DFT results

When SiH2I2 adsorbed on Si-terminated C49-TiSi2(021) (axes a < c < b) is calculated with detailed balance with unit sticking on rev-vdW-DF2 (remark: this method missed its lab check on binding energies), the log10 of the desorption rate constant in s⁻¹ (200 °C) is 12.2, the log10 of the desorption rate constant in s⁻¹ (300 °C) is 12.9 and the log10 of the desorption rate constant in s⁻¹ (400 °C) is 13.3. When the gas-phase reaction BF3(NH3) → BF3 + NH3 is calculated with CCSD(T)//PBE0-D3(BJ), the bond dissociation enthalpy at 298 K is 82.3 kJ/mol. We ran RPBE//rev-vdW-DF2 on the (0 0 1) surface of iridium silicide (IrSi) (#62) (outer planes as cut: Ir/Si/Si/Ir at depths of 0.0/0.9/1.7/2.6 Å, axes: 5.6 × 3.3 × 6.3 Å) (remark: not checked against measurements) and found that its work function is 4.73 eV. When IrSi (Pnma) is measured, the work function is 5.08 eV (photoemission in UHV). When the aqueous cleavage of the Si-Si bond of SiH(OSiH3)2-SiH3 (a cluster model of silicon's native oxide) by water (associative pathway in pure water, 3 extra explicit H2O) is calculated with r2SCAN-D4/SMD//B3LYP-D4 (remark: this method missed its lab check; the change with temperature is unreliable), the log10 of the Eyring rate per bond in s⁻¹ (80 °C, in pure water) is -2.4 and the log10 of the Eyring rate per bond in s⁻¹ (160 °C, in pure water) is -1.3.